Computed values

- rock-salt BaSe in Fm-3m, neutral Se interstitial, 32-atom cell, Ba-rich: PBE+D3(BJ) (remark: doubtful: it includes the strain energy of another functional's geometry) E_f 5.9 eV
- SnSSe in C2/m, isolated sheet, 2 layers: HSE06 EA 5.1 eV
- InBP₂ in R3m: WC (remark: without LO-TO splitting) ω_max(Γ) 721 cm-1
- TiSnS2Se2 in P2/m, sheet, 2 layers: PBE+D3(BJ) mean nearest-neighbour (NN) spacing 2.519 Å, out-of-plane distance between the outermost atoms 9.152 Å, average layer-to-layer distance 5.892 Å
- Rb₂CaH₄, film with its surfaces parallel to the (001) planes, about 15 Å thick, with Cl for the outermost H: rev-vdW-DF2 EA 1.8 eV
- C14 HfAl₂(101̄0) surface in P6₃/mmc, 9.0 Å film: PBE WF 3.6 eV
- In, film with its surfaces parallel to the (111) planes, about 9 Å thick, with Sb for the outermost In: revPBE (remark: doubtful) N(EF) 0.387 states/eV per atom
- 6H-SiC: r²SCAN a-axis length 3.079 Å, lattice constant c 15.11 Å [lab value: a = 3.081, c = 15.121 Å (6H polytype, single crystal, 300 K, single-crystal XRD)]
- TiGaSb in Fdd2: PBE volume per atom 19 Å3/atom
- TaVN₂ in P6̄m2: PET-MAD-S 1.6 (machine-learned potential) heat of formation -1.3 eV/atom
- Cd2SSe in P3m1: PBE hole eff. mass (directional harmonic avg.) 0.235 m0
- WTe₂ in R3m, isolated sheet, 3 layers: PBE0@PBE (remark: doubtful) EA 3.2 eV